Calculated properties

Formula  Symmetry  System  Theory  V/N [Å³ per atom]  lab value
Hf2As3  No. 129  -  r²SCAN  19.8  -
WO3  No. 14  -  r²SCAN+U  13.4  WO3 (P4/nmm): volume 13.83 Å³/atom (diffraction)
AlS  No. 194  -  r²SCAN  22.7  -
CoOCl  No. 59  -  r²SCAN+U+rVV10  15.6  -
K2HgZn2GeTe6  No. 15  -  r²SCAN+rVV10  33.6  -
Pd5GaSe  No. 123  -  r²SCAN  15.8  -
K3Na3Sc2In4O12  No. 164  -  r²SCAN  13.2  -
TaMo  No. 74  -  r²SCAN  16.7  -
BaLa2ZnO5  I4/mcm  -  r²SCAN  15.3  volume 15.37 Å³/atom (diffraction)
Cu2Ta2Nb2O11  C2/c  -  r²SCAN+U  12.4  -
InSn  No. 123  -  r²SCAN+rVV10  26.2  -
Li2BaBiF6  Fm-3m  -  r²SCAN  12.3  -
SrPd3Sb5  No. 191  nonmagnetic calculation  r²SCAN  25.7  -
Ba3SrGa3Al3O12Te  No. 1  -  r²SCAN  19.6  -
Fe2F9  R32  -  r²SCAN+U  12.0  -
ScZrTa2N4  No. 164  -  r²SCAN  11.0  -
Se2S  No. 14  -  r²SCAN  29.2  -
Ba3V2S8  No. 220  -  r²SCAN  29.3  -
Hf3Zr4TiO16  No. 119  -  r²SCAN  11.0  -
Zr2B2C  P63/mmc  -  r²SCAN  11.4  -
Co2Pt3O8  No. 212  -  r²SCAN  11.7  -
LiZnTiWO6  No. 146  -  r²SCAN+rVV10  10.4  -
Ti2Ta2C3Cl2  No. 164  -  LDA  12.9  -
Hf3C2O  No. 12  -  r²SCAN  12.3  -
Pd5Ga4O16  No. 12  -  r²SCAN  13.4  -
MgNiP2O7  No. 4  -  r²SCAN+U  11.7  -
Li2W4O8I3Br7  No. 2  -  r²SCAN+rVV10  23.1  -
Sc3ZrTc8  No. 156  -  r²SCAN  16.8  -
Sr7LaPt2  No. 12  -  r²SCAN  46.0  -
CaCu5  No. 191  -  GGA-PBEsol  14.5  -
CoBO3  No. 182  -  r²SCAN  7.9  -
HfBeAs2  No. 156  -  r²SCAN+rVV10  18.7  -